How well do first-principles methods describe Zr6Ni20P13 (P-6)?

Volume: calculated: r²SCAN 12.36 Å³/atom | expt.: 12.54 Å³/atom (diffraction)